Calculated properties

Cl6NaRb2Sb in Fm-3m, cubic, lattice fixed to that of Rb2CuSbCl6 by WC → calculated smallest valence-to-conduction band gap at the same k-point 3.178 eV
Al3As2P in P3m1, trigonal, lattice fixed to that of Ga3PAs2 by DFT-PBEsol → calculated smallest valence-to-conduction band gap at the same k-point 2.075 eV
anatase HfO2 by B3LYP → calculated smallest valence-to-conduction band gap at the same k-point 6.579 eV [lab value: HfO2 (monoclinic, P21/c): smallest direct gap 5.61 eV (powder, 300 K, diffuse reflectance)]
Ga5InN6 in R3, rhombohedral, (11-20) plane strained biaxially by +0.8% by rev-vdW-DF2 → calculated smallest valence-to-conduction band gap at the same k-point 0.987 eV